r2SCAN meta-GGA gives CFe3Zn(10-11) surface (R-3m) a specific surface energy of 1.95 J/m².
r2SCAN meta-GGA gives BF4NaO4SSr(100) surface (Pmmn) a specific surface energy of 0.20 J/m².
DFT (PBEsol) predicts that gallium vanadate (GaVO4) (C2/m) has a K_0 of 150 GPa.
r2SCAN meta-GGA predicts that La4LiZn3 (I4/mmm) has a heat of formation of -0.24 eV per atom.
r2SCAN meta-GGA predicts that the (111) surface of Ti2RuCu (P4/mmm) has a specific surface energy of 2.10 J/m².
r2SCAN+rVV10, without spin-orbit coupling, averaged at 300 K, over all directions gives Dy2Hf2O7 (Fd-3m) a mean hole effective mass m_h* of 1.35 m_0.
r2SCAN meta-GGA predicts that Cu23Sc6 (Fm-3m) has a K_0 of 125 GPa.
r2SCAN meta-GGA gives CaBiMgTaO6 (P21) a cell volume per atom of 12.2 Å³ per atom.
r2SCAN+rVV10 predicts that P2Ru2Th (Pnma) has a cell volume per atom of 16.3 Å³ per atom.
r2SCAN meta-GGA predicts that In5Pt3 (P4/nmm) has a magnetic moment per atom of 0.00 μB/atom.
r2SCAN+rVV10 gives LiGdAg8Cd2Ge4Te8Se8 (C2) a heat of formation of -0.34 eV per atom.
In the lab, ThSi (Pnma) shows a volume of 24.08 Å³/atom (diffraction). r2SCAN+rVV10 gives thorium monosilicide (ThSi) (I4_1/amd) a cell volume per atom of 24.3 Å³ per atom.
r2SCAN meta-GGA predicts that As10P4Pd4Rh3 (P2_1/c) has a calculated electronic band gap of 0.00 eV.
r2SCAN meta-GGA predicts that Ir3La10Os7Si10 (P2_1) (remark: 34% if the elements aren't told apart) has an area fraction of the dominant facet family in the Wulff shape of 26 %.
RPBE predicts that Al2MoSi2Ti (F222) (remark: −1.51 eV on another face) has a RPBE E_ad(CO) of -1.99 eV.
r2SCAN+rVV10 predicts that AuC8Cs (Pmmm) has a magnetic moment per atom of 0.00 μB/atom.
r2SCAN meta-GGA gives a neutral N vacancy in La2N3W (Immm) a vacancy-induced change in total magnetic moment of 1.01 Bohr magnetons.
the study of doping limits (r2SCAN, against HSE06's band edges) gives As4Cs4GeSi (I222) an n-type doping limit below the conduction band minimum of -0.16 eV.
r2SCAN meta-GGA predicts that O3PbTc(01-18) surface (R-3c) (on: cation) (remark: with the H2O split) has an adsorption energy of H2O at a cation site of -0.37 eV.
r2SCAN+rVV10 predicts that La2IrSi3 (C2221) has a heat of formation of -0.94 eV per atom.
r2SCAN+rVV10 predicts that Ag2F5H3I4Rb4 (P1) has a heat of formation of -1.71 eV per atom.
r2SCAN meta-GGA predicts that InNb2S2Ta7 (P4/mmm) has a cell volume per atom of 18.8 Å³ per atom.
DD-RSH-CAM with spin-orbit coupling gives In3Se6Y (R3) a calculated energy by which the lowest direct gap exceeds the band gap with the DD-RSH-CAM functional of 0.09 eV.
r2SCAN meta-GGA gives FeLa2Pd6(311) surface (Fm-3m) a specific surface energy of 1.37 J/m².